Computed values

Within rSCAN, BAlAsSb (R3m) is found to have an electron effective mass of 0.33 m_e. BaPbOS (R3m) (under uniaxial strain of +1% in the [0001] direction) was studied in RPBE, where its electron effective mass equals 0.30 m_e. Cs2SnPbI6 (P4/mmm) was studied in PW91, where its electron effective mass equals 0.11 m_e. bismuthinite (bismuth(III) sulfide) (Pnma) was studied in SCAN, where its electron effective mass equals 0.34 m_e. In the lab, it shows an electron mass of 0.76 m_e (polycrystal, 3.4e+19 carriers per cm³, 295 K). A 2D sheet of ordered W0.5Mo0.5S1.75Se0.25 (in-plane strain: +1%, biaxial) was studied in GGA-PBE, where its electron effective mass equals 0.38 m_e. Mg4As2BrCl (P2/m) was studied in r²SCAN (remark: doubtful), where its electron effective mass equals 0.32 m_e. Within GGA-PBEsol, Y2Hf2O5Se2 (I4/mmm) (under 4 GPa pressure) is found to have an electron effective mass of 0.55 m_e. Within GGA-PBEsol, ordered ScIn0.5Ga0.5O3 (R3) is found to have an electron effective mass of 0.42 m_e. Within GGA-PBE, TaNbO5 (Pmc21) (under uniaxial strain of -3% in the [100] direction) is found to have an electron effective mass of 0.64 m_e. Within GGA-PBEsol, ordered Ga0.25Al0.75N (P-4m2) (-3.6% (110) biaxial strain, out-of-plane dimension fixed) is found to have an electron effective mass of 0.37 m_e. Within GGA-PBEsol, Ba3Si6N2O12 (P-3) (under uniaxial strain of +1% in the [1-100] direction) is found to have an electron effective mass of 0.47 m_e. ZrSiC2 (P3m1) (+0.8% biaxial strain in the (0001) plane) was studied in DFT-LDA, where its electron effective mass equals 0.71 m_e.